Simulation summary

We ran GGA-PBEsol on HgGaAlO₄ in No. 160 (under +1.5% shear between [112̄0] and [0001]) (remark: doubtful: the cells may differ in a second way, such as a distortion that only some of them made, so their differences needn't come from the stated change) and found that its hole mass (harmonic mean over directions) is 6.628 m_e, its energy relative to the unstrained cell is -0.239 meV/atom and its shear stress is -0.095 GPa.
When Cu is calculated with revPBE, the volume is 12.4 Å³ per atom. Experiment gives Cu (Fm-3m) a volume of 11.81 Å³/atom (diffraction).
When LaSbSc₂O₆ in No. 155 (external pressure of 16 GPa) is calculated with GW (G0W0@PBE), the calculated band gap is 1.62 eV.
We ran Stillinger-Weber (force field) on ordered Cd₀.₅Hg₀.₅Te in No. 156 (+1% [112̄0] uniaxial strain) (remark: without LO-TO splitting) and found that its highest zone-center phonon frequency is 198 cm⁻¹.
We ran r²SCAN on a free-standing 2D crystal of ordered MoS₀.₅Se₁.₅ (uniaxial Δa/a_0 = +3.2%, with a the shortest lattice vector) (remark: doubtful) and found that its electron affinity is 3.95 eV.
When InAlO₃ in No. 155 (+1.5% [11̄00] uniaxial strain) is calculated with GGA-PBEsol, the mean transverse strain is -0.476 %.
When MgNiCo₄O₈ in No. 216 is calculated with BLYP (remark: doubtful: it includes the strain energy of another functional's geometry), the formation energy is -1.33 eV per atom.
We ran GGA-PBE on ScInAlN₃ in No. 9 and found that its calculated band gap is 2.33 eV.
When GeSe2 in Pa-3 is calculated with LDA (remark: doubtful: it includes the strain energy of another functional's geometry), the formation energy is -0.06 eV per atom. Experimentally, GeSe2 (phase not stated) has a formation enthalpy of -90 kJ/mol (298 K).
We ran rVV10 on ordered Sn₀.₂₅Ge₀.₇₅Te₀.₂₅Se₀.₇₅ in No. 6 ((001) in-plane biaxial strain of +2.4%, no out-of-plane cell relaxation) (remark: doubtful) and found that its mean electron effective mass is 0.26 electron masses.
When Rb₄SnS₄ in No. 215 is calculated with PET-MAD-S 1.6 (machine-learned potential), the volume is 34.1 Å³ per atom. In experiments on Rb4SnS4 (P-43n), the volume is 33.81 Å³/atom (294 K, diffraction).
When TiVO₄ in No. 119 (ε_biax = -1% in the (110) plane) is calculated with SevenNet-l3i5 (machine-learned potential), the volume is 11.5 Å³ per atom.